Simulation summary

Calculations on Fe4Mn2CoPt in P4/mmm with PBE yield a DOS within ~0.4 eV of EF of 1.136 states/eV per atom, a degree of spin polarisation around EF of 5.71 %, a max. atomic spin moment ms of 2.576 μB and an energy relative to the composition-weighted average of Fe4Co3Pt and Fe4Mn3Pt in their P4/mmm forms of 13.22 meV per atom. With PBEsol, we obtain for a neutral vacancy on the La sublattice in LaAl2Ge2 in P-3m1 ((0001) biaxial strain ε = -1.5%, 45-atom cell, relative to the pure elements) a ΔEf of 2.90 eV. Calculations on the MnP-type nickel monosilicide(001) surface (thickness t = 11.0 Å) with PBE yield a calculated band gap of 0.00 eV. Experimentally, bulk NiSi (Pnma) has a band gap of 0 eV (a metal, no gap). Calculations on a neutral vacancy on the Al sublattice (site 1 of 2) in InAl2BP4 in P3m1 (32-atom supercell, elemental reference states) with PET-OMat-S+D3(BJ) (machine-learned potential) yield a ΔEf of 3.74 eV. With PBEsol, we obtain for MnFe2Co2Ni7 in P2/m a cell volume per atom of 10.6 Å³/atom. Calculations on the AgAs2(001) surface in Pnnm (thickness t = 11.3 Å) with PBE yield a DOS within ~0.2 eV of EF of 0.332 states/eV per atom. With r²SCAN, we obtain for Ge substituting for Sn (next to 5 S and 1 Se) in a sheet of Sn2S3Se (1 in 12) a calculated widest DOS gap near the Fermi level EF of 1.171 eV and a calculated gap between the highest occupied and lowest unoccupied levels of 1.171 eV. With PBE, we obtain for a neutral C-on-Si antisite in SnSi3CGe3 in R3m (32-atom supercell, elemental reference states) a ΔEf of 2.73 eV. Calculations on Cl on the S site in 3R-Nb2CS2 (1/14 substitution) with r2SCAN+D3(BJ) yield a DOS within ~0.4 eV of EF of 0.285 states/eV per atom. Calculations on a neutral Br vacancy in rock-salt NaBr in Fm-3m (32-atom cell, Na-rich) with SevenNet-l3i5 (machine-learned potential) yield a ΔEf of -1.11 eV. Calculations on the ordered CdS0.5Se0.5(110) surface in P4/mmm (thickness t = 5.5 Å) with LDA yield a valence band maximum below the vacuum level of 5.43 eV. With PBEsol, we obtain for SrPtSb in P-6m2 (under +0.75% of biaxial strain in the (0001) plane (on the ordered crystal's own axes)) a DOS within ~0.4 eV of EF of 0.477 states/eV per atom. Calculations on an atomically thin sheet of 1T-stannic sulfide (2 layers thick) with PBE+D3(BJ) yield a valence band maximum below the vacuum level of 6.72 eV. In experiments on SnS2 (P-3m1), the ionisation energy is 6.44 eV (single crystal, 300 K, slight surface contamination, possible band bending, XPS). Calculations on the rock salt zinc monoxide(001) surface (thickness t = 8.5 Å) with HSE06@PBE yield a calculated band gap of 2.53 eV. As measured, bulk ZnO (P63mc) has a band gap of 3.4 eV (0 K). With r2SCAN+rVV10, we obtain for a (100)-oriented slab of YScN2 (around 8 Å thick, {110} surface in the parent cubic setting, substitutional La on the outermost Y sites) a work function φ of 2.42 eV. With PET-MAD-S 1.6 (machine-learned potential), we obtain for HfGeO4 in P2/c a cell volume per atom of 12.1 Å³/atom. Experiment gives HfGeO4 (I41/a) a volume of 10.34 Å³/atom (diffraction). With PBE+D3(BJ), we obtain for MoSeTe in P6_3mc (remark: without LO-TO splitting) a maximum zone-center phonon frequency (no LO-TO splitting) of 322 cm⁻¹. Calculations on a neutral vacancy on the O sublattice in ilmenite-type magnesium metagermanate in R-3 (40-atom supercell, elemental reference states) with SevenNet-l3i5 (machine-learned potential) yield a ΔEf of 4.97 eV. Calculations on the Ni3Al4(001) surface in C2/m (thickness t = 4.6 Å) with r²SCAN yield a work function φ of 4.47 eV. With LDA, we obtain for ordered HgSe0.25Te0.75 in Pmm2 (remark: doubtful: it includes the strain energy of another functional's geometry) an E_form of -0.17 eV atom⁻¹. Calculations on neutral interstitial H in stishovite (silicon(IV) oxide) in P4_2/mnm (24-atom cell, O-rich growth conditions) with SevenNet-l3i5 (machine-learned potential) yield a ΔEf of 1.74 eV. Calculations on Mo4S3Se2Te3 in Pm with HSE06 yield a calculated band gap of 1.05 eV. With PBEsol, we obtain for a (110)-oriented slab of MnNi2 (film thickness ~8 Å) a DOS within ~0.2 eV of EF of 1.139 states/eV per atom, a degree of spin polarisation around EF of -28.09 % and a max. atomic spin moment ms of 3.732 μB. Calculations on a neutral N interstitial in MoN in P63/mmc (32-atom cell, Mo-rich) with MACE-MPA-0 (machine-learned potential) yield a ΔEf of 4.53 eV.